DFT results

When mullite-type BiMn2O5 is calculated with r2SCAN+rVV10, the spin moment of manganese is 3.16 μ_B.

When CsIO3 (space group R3m) is calculated with MS2, the a is 6.636 Å and the lattice constant c is 8.120 Å. In experiments on it, a = 6.605 Å.

When the Ti-Rh compound TiRh3 (space group Pm-3m) is calculated with GGA-PBE, the formation energy from the elements is -0.63 eV per atom.

We ran r²SCAN on Mn3Ta2O8 (space group I41/a) and found that its a is 11.233 Å and its lattice constant c is 9.797 Å. Experiment gives Mn3Ta2O8 (I41/a) a = 11.273 Å (tetragonal anion-deficient fluorite-related, 300 K, powder neutron diffraction).

We ran r2SCAN+D3 on TiS3 (space group P21/m) and found that its a is 4.979 Å, its cell length b is 3.396 Å, its lattice constant c is 8.781 Å and its beta is 97.34 deg. In the lab, it shows a = 4.948, b = 3.379, c = 8.748 Å (single crystal, single-crystal X-ray diffraction, on the paper's own axes).

We ran SCAN on tetragonal CeC2 (space group I4/mmm) and found that its spin moment of cerium is 0.67 μ_B. In experiments on it, the ordered moment is 1.74 μB (tetragonal, for Ce, 4.2 K).

We ran r2SCAN-L on cubic GaMo4S8 and found that its spin moment of molybdenum is 0.17 μ_B.

When Pb2V2O5(SeO3)2 (space group P-1) is calculated with r²SCAN, the calculated E_gap is 2.66 eV. Experiment gives Pb2V2O5(SeO3)2 (triclinic) a band gap of 2.39 eV.

We ran GGA-PBE on half-Heusler ZrCoSb (space group F-43m) and found that its average volume per atom is 18.9 Å³ per atom.

When perovskite EuTiO3 (space group Pm-3m) is calculated with revPBE+D3, the formation energy from the elements is -3.13 eV per atom.

When cesium indium chloride (CsInCl3) (space group I4/m) is calculated with rVV10, the average volume per atom is 31.8 Å³ per atom.

We ran CAM-B3LYP on Bi12GeO20 (space group I23) (on the r2SCAN structure) and found that its calculated min. direct gap is 6.84 eV.

When calcite-type FeBO3 (on the r2SCAN+U structure) is calculated with PBEsol with its own U and V, the spin moment of iron is 3.99 μ_B. In experiments on it, the ordered moment is 4.7 μB (for Fe, 77 K).

When Ca5(BO3)3F (space group Cm) is calculated with revPBE+D3, the a is 8.147 Å, the cell length b is 16.115 Å, the lattice constant c is 3.536 Å and the beta is 100.67 deg. Measurements on it find a = 8.129, b = 16.051, c = 3.539 Å (diffraction structure determination, on the paper's own axes).

When magnesium iron oxide (MgFe2O4) (space group Imma) (on the r2SCAN+D4 structure) is calculated with HSE (remark: on the structure from r²SCAN+D4, of the electrons alone, at long wavelengths), the optical refractive index is 2.17 and the linear birefringence is 0.0742. Experiment gives MgFe2O4 (spinel, Fd-3m) a refractive index of 2.35 (at 589 nm).

When Fe4O5 (space group Cmcm) is calculated with vdW-DF2 (remark: in its own antiferromagnetic order), the net spin moment is 0.00 Bohr magnetons per atom.